tetragonal Au3 P2 [P-4m2, #115] by HSE → calculated E_gap 0.0 eV
MgZn4O5 [I4/mmm], +1.5% biaxial strain in the (100) plane, other dimensions held by GW (G0W0 from r2SCAN) → calculated E_gap 2.9 eV; vs lab value: Zn0.8Mg0.2O (alloy, wurtzite, P63mc): optical gap 3.75 eV (film, 300 K, nominal composition, Mg fraction 0.1725 by EDX, Tauc plot of absorption)
TaPt6Sn [P4/mmm] by r2SCAN+rVV10 → calculated E_gap 0.0 eV
Cu2InGaO4 [Pmma] by HSE → calculated E_gap 1.9 eV
rhombohedral H1 Hf1 I1 O1 [R-3m, #166] by r2SCAN+D3(BJ) → calculated E_gap 2.7 eV
rhombohedral ordered Mg₀.₅Hg₀.₅O [R-3m, #166], under uniaxial strain of +2.4% in the [0001] direction by GGA-PBEsol (remark: doubtful: two programs disagree under PBEsol) → calculated E_gap 1.7 eV
CdZnSe2 [I-42d] by MS2 → calculated E_gap 1.3 eV; vs lab value: CdZnSe2 (alloy, F-43m): band gap 2.1 eV (experimental value quoted from Adachi's 2009 compilation)
tetragonal LaVO₄ by LC-ωPBE → calculated E_gap 9.9 eV; vs lab value: LaVO4 (monoclinic monazite, P21/c): band gap 3.4 eV (powder, 300 K, diffuse reflectance)
monoclinic Ag4 Cs1 K1 Rb2 Te4 [C2/m, #12] by LDA → calculated E_gap 0.5 eV
hexagonal Au1 Si1 Sr1 [P-6m2, #187] by LDA → calculated E_gap 0.0 eV
Mg2ZnI6 [C2/m], on the lattice of Mg2CdI6 by SCAN0 → calculated E_gap 4.4 eV
rhombohedral Bi1 Ca1 Cl1 Mg1 [R-3m, #166] by vdW-DF3-opt1 → calculated E_gap 1.4 eV
triclinic As2 Cd3 O8 [P-1, #2] by r2SCAN+rVV10 → calculated E_gap 2.2 eV
tetragonal Au1 Br2 Rb3 [I4/mmm, #139] by AM05 → calculated E_gap 3.1 eV
In2Al4P3Bi3 [P3m1], on the lattice of In2Al4P3Sb3 by HSE → calculated E_gap 0.0 eV
Hf2N2Se [P-3m1] by HSE → calculated E_gap 1.4 eV